Calculated properties

Formula & Space group & Case & expt. & Functional & Remark & Result \\
\hline
orthorhombic Se & Pbam & (1 1 0) facet, d_slab = 14.5 Å & Se (P3121): mean surface energy = 0.291 J/m² (sessile drop) & SevenNet-l3i5 (machine-learned potential) & - & surface energy per unit area 0.0 J/m2 \\
tetragonal Cu2GeSe4 & I-42m & (1 0 1) facet, d_slab = 9.5 Å & - & LDA & - & work function 5.6 eV \\
rhombohedral SnBiSbTe4 & R3m & - & - & rev-vdW-DF2 & - & mean atomic volume 33 Å³ per atom \\
half-Heusler TaRuSb & - & neutral Sb-on-Ta antisite defect (Sb_Ta), simulation box of 24 atoms & - & mBJ & - & theoretical maximum gap around the Fermi energy 0.545 eV; theoretical HOMO-LUMO energy gap ΔEHL 0.545 eV \\
bridgmanite (MgSiO3) & Pnma & (100) surface, 7.4 Å film & - & GGA-PBEsol & - & electron affinity 3.1 eV \\
rhombohedral TiBiRu2O6 & R3 & - & - & r2SCAN+rVV10 & doubtful: it includes the strain energy of another functional's geometry & formation energy per atom -1.6 eV/atom \\
orthorhombic TiTa2Co9 & Cmmm & - & - & GGA-PBE & - & theoretical band-gap energy 0.0 eV \\
rhombohedral InAlTe3 & R-3 & (0001) facet, d_slab = 19.5 Å & - & GGA-PBEsol & - & theoretical smallest valence-to-conduction band gap at the same k-point 0.355 eV \\
triclinic H5AsP2O10 & P-1 & - & - & PBEsol+D3(BJ) & - & theoretical band-gap energy 4.4 eV \\
trigonal PtS2 & P-3m1 & 2D form, 2 monolayers & - & HSEsol & - & electron affinity 4.7 eV \\
defect stannite ZnIn2Se4 & I-42m & - & ZnIn2Se4 (I-4): volume = 26.60 Å³/atom (diffraction) & GGA-PBE & - & mean atomic volume 28 Å³ per atom \\
SrC2-I & - & (1 1 0) facet, d_slab = 11.6 Å & - & GGA-PBE & - & electron affinity 2.9 eV \\
Ag & - & (0 0 1) facet, d_slab = 16.0 Å & - & LDA & - & mean density of states in a window of roughly ±0.2 eV centred on EF 0.253 states/eV per atom \\
rock-salt InN & Fm-3m & (001) surface, 4.7 Å film & - & optB88-vdW & doubtful & work function 4.5 eV \\
InTe & Fm-3m & (001) surface, 9.4 Å film & bulk InTe (tetragonal TlSe-type, I4/mcm): band gap = 0.4 eV (77 K, scanning tunnelling spectroscopy) & rVV10 & - & theoretical band-gap energy 0.0 eV \\
trigonal Al3P2As & P3m1 & Ge incorporated on the As sublattice (Ge_As), site fraction 1/4 & - & r2SCAN+D3(BJ)-ATM & doubtful: the moment doesn't fit the electron count, so bands are partly filled on this k-mesh & total magnetization of the cell 0.556 μ_B; maximum atom-resolved spin moment 0.104 μ_B \\
Ga2Al2SbAs3 & R3m & - & - & GGA-PBE & - & mean atomic volume 25 Å³ per atom \\
Mg3Lu & - & (111)-cut slab, approx. thickness 10 Å, Y instead of the outermost Lu & - & LDA & - & mean density of states in a window of roughly ±0.2 eV centred on EF 0.765 states/eV per atom \\
monoclinic PdPTe & Cm & (0 1 0) facet, d_slab = 3.6 Å & - & LDA & - & surface energy per unit area 0.6 J/m2 \\
TiTaSiGe & Pmn21 & - & - & GGA-PBE & - & mean atomic volume 16 Å³ per atom \\
In3AsSb2 & P3m1 & (11-20) surface, 6.8 Å film & - & SevenNet-0 (machine-learned potential) & - & surface energy per unit area 0.3 J/m2 \\
hexagonal InGaSSe & P6_3mc & - & - & r²SCAN & doubtful: it includes the strain energy of another functional's geometry & formation energy per atom -0.7 eV/atom \\
tetragonal GeSi5 & I-4m2 & (1 0 0) facet, H-terminated 3.9 Å slab & - & HSE06@PBE & - & theoretical band-gap energy 2.9 eV \\
hexagonal ordered Ta0.5Nb0.5N & P-6m2 & neutral Nb-on-Ta antisite defect (Nb_Ta), simulation box of 36 atoms & - & GGA-PBEsol & - & mean density of states in a window of roughly ±0.4 eV centred on EF 0.095 states/eV per atom \\